We ran SevenNet-l3i5 (machine-learned potential) on WRuIr₂O₈ (space group Pmmm) ((001)-plane biaxial strain: -3%) and found that its volume is 10.8 Å³ per atom. We ran SevenNet-l3i5 (machine-learned potential) on titanium monoxide (space group Pm3̄m) and found that its volume is 11.4 Å³ per atom. When TiO (Fm-3m) is measured, the volume is 9.11 Å³/atom (diffraction). When ScPb₂NbO₆ (space group Amm2) is calculated with PBEsol, the volume is 13.7 Å³ per atom. When SnSiO4 (space group F-43m) is calculated with SevenNet-l3i5 (machine-learned potential), the volume is 22.8 Å³ per atom. When CoAg₃Cu₂ (space group P4mm) (at a pressure of 3 GPa) is calculated with PBE, the volume is 14.4 Å³ per atom. When LaSbIn₂O₆ (space group R32) is calculated with PBEsol, the volume is 13.7 Å³ per atom. When AlCu (space group R3̄m) (ε_[0001] = +1.2%, uniaxial) is calculated with rVV10, the volume is 13.9 Å³ per atom. Experimentally, unstrained AlCu (C2/m) has a volume of 14.03 Å³/atom (diffraction). When Ge₄N₄OS (space group Cm) (ε_[010] = +1%, uniaxial) is calculated with LDA, the volume is 14.3 Å³ per atom. When MgCo6P4 (space group P-6m2) is calculated with MACE-MPA-0 (machine-learned potential), the volume is 11.3 Å³ per atom. When it is measured, the volume is 11.62 Å³/atom (diffraction). When WTaAl₁₀ (space group P312) is calculated with LDA, the volume is 15.2 Å³ per atom. When HoNiSi (space group Pnma) is calculated with PBE, the volume is 16.8 Å³ per atom. We ran PET-OMat-S+D3(BJ) (machine-learned potential) on Na₂Si₂Se₅ (space group Cmcm) ((100)-plane biaxial strain: -2.25%) and found that its volume is 25.1 Å³ per atom. We ran PBEsol on NiAl₂ (space group P3̄m1) (ε_[0001] = -2.4%, uniaxial) and found that its volume is 13.3 Å³ per atom. We ran MACE-MPA-0+D3(BJ) (machine-learned potential) on In₂PO₅ (space group P1̄) and found that its volume is 12.8 Å³ per atom. In experiments on it, the volume is 12.28 Å³/atom (diffraction). We ran PBE on calcite-type cadmium carbonate ((101̄0)-plane biaxial strain: -1.5%) and found that its volume is 11.9 Å³ per atom. Experimentally, unstrained CdCO3 (R-3c) has a volume of 11.39 Å³/atom (diffraction). We ran BLYP on Ru₃IrO₈ (space group C2/m) ((001)-plane biaxial strain: -1.5%) and found that its volume is 11.0 Å³ per atom. We ran GFN1-xTB (tight binding) on ordered W₀.₈₇₅Mo₀.₁₂₅ (space group Pm3̄) and found that its volume is 17.9 Å³ per atom. We ran PET-OMat-S (machine-learned potential) on AgCrHfS4 (space group P2/m) and found that its volume is 20.5 Å³ per atom. When Ba₅In₄S₇Te₄ (space group Imm2) ((001)-plane biaxial strain: -1%) is calculated with MACE-MPA-0+D3(BJ) (machine-learned potential), the volume is 31.1 Å³ per atom. In the lab, unstrained Ba5In4S7Te4 (Imm2) shows a volume of 31.43 Å³/atom (293 K, diffraction). When TiNiGeV (space group Pmn2₁) is calculated with r²SCAN, the volume is 13.7 Å³ per atom. When TaNbCN (space group P6̄) is calculated with PBEsol, the volume is 11.6 Å³ per atom. When Mg₃O₂Se (space group P3̄m1) is calculated with SevenNet-0 (machine-learned potential), the volume is 13.0 Å³ per atom. When Ba₂ZrTiO₆ (space group P4mm) is calculated with PBE, the volume is 14.2 Å³ per atom. When Fe₅CoPtCu (space group P4/mmm) is calculated with PBEsol, the volume is 11.7 Å³ per atom. We ran LDA on K₂SeO (space group P6₃mc) (ε_[0001] = +1.6%, uniaxial) and found that its volume is 23.0 Å³ per atom. We ran vdW-DF on hcp indium (space group P6₃/mmc) and found that its volume is 31.8 Å³ per atom. When In (I4/mmm) is measured, the volume is 26.02 Å³/atom (diffraction). We ran PBEsol on Ca₂ZnN₂ (space group I4/mmm) ((001)-plane biaxial strain: +1.6%) and found that its volume is 16.1 Å³ per atom. Experimentally, unstrained Ca2ZnN2 (I4/mmm) has a volume of 16.26 Å³/atom (diffraction). We ran r²SCAN on GaAl2BN4 (space group Pm) and found that its volume is 9.5 Å³ per atom. We ran r²SCAN on Al₃PAs₂ (space group P3m1) and found that its volume is 22.1 Å³ per atom. We ran PBE+D3(BJ) on MoSeTe (space group P6̄m2) (P6̄m2 site ordering, fraction of unlike pairs = 7%) and found that its volume is 21.8 Å³ per atom. When Ag2CuSn (space group Pmm2) (at 5 GPa) is calculated with PET-MAD-S 1.6 (machine-learned potential), the volume is 16.5 Å³ per atom. We ran CHGNet 0.3.0 (machine-learned potential) on Au₂AgIn (space group P6̄m2) (at a pressure of 0.5 GPa) and found that its volume is 22.3 Å³ per atom.